DFT results

formula & space group & system & theory & volume [Å³/atom] & observed \\
\hline
CdAl2O4 (cadmium aluminate) & R3m & - & MACE-MPA-0 (machine-learned potential) & 11.3 & - \\
MnP-type nickel monosilicide & - & at 2.5 GPa & PBEsol & 11.6 & NiSi (Pnma) at ambient pressure: volume 12.10 Å³/atom (diffraction) \\
C5Si4Ti & R3m & - & SevenNet-l3i5+D3(BJ) (machine-learned potential) & 10.7 & - \\
Ga3Li & Pm-3m & - & PBE & 17.0 & - \\